Simulation summary

According to r2SCAN meta-GGA, TiCrB (P-62m) has an average volume per atom of 11.1 Å^3/atom. At the r2SCAN+U level, Ca₂MnO₃ (Pmmn) shows an average volume per atom of 12.8 Å^3/atom. At the r2SCAN meta-GGA level, YCuGe (P6₃/mmc) shows an average volume per atom of 19.3 Å^3/atom. At the r2SCAN+rVV10 level, SrAgBi2 (I4/mmm) shows an average volume per atom of 28.9 Å^3/atom. At the r2SCAN+U level, K₂Co₂O₅ (C2/c) shows an average volume per atom of 15.6 Å^3/atom. At the DFT (PBE) level, Mn₂F₅ (P-1) shows an average volume per atom of 13.8 Å^3/atom. At the DFT (PBE) level, half-Heusler MgPdSb (F-43m) shows an average volume per atom of 21.4 Å^3/atom. According to r2SCAN meta-GGA, Ta₂Cr₃Fe (P6₃/mmc) has an average volume per atom of 13.6 Å^3/atom. In experiments on LiCrS2 (P-3m1), the volume is 15.57 Å³/atom (diffraction). According to r2SCAN+rVV10, LiCrS₂ (I4₁/amd) has an average volume per atom of 15.4 Å^3/atom. At the HSE06 hybrid DFT level, BeCr₃O₆ (Pmn2₁) shows an average volume per atom of 9.2 Å^3/atom. At the r2SCAN+U level, TiICl₂ (P1) shows an average volume per atom of 31.8 Å^3/atom. At the r2SCAN+rVV10 level, SbTe₂ (C2/m) shows an average volume per atom of 33.2 Å^3/atom. At the r2SCAN meta-GGA level, SrMnAs₂ (Pnma) shows an average volume per atom of 23.4 Å^3/atom. According to r2SCAN meta-GGA, MnNiBe (I4mm) has an average volume per atom of 10.6 Å^3/atom. At the DFT (PBE) level, Cs₂PtSb₂ (Cmcm) shows an average volume per atom of 41.4 Å^3/atom. At the r2SCAN meta-GGA level, Mn₂CoP₂ (P-4m2) shows an average volume per atom of 13.4 Å^3/atom.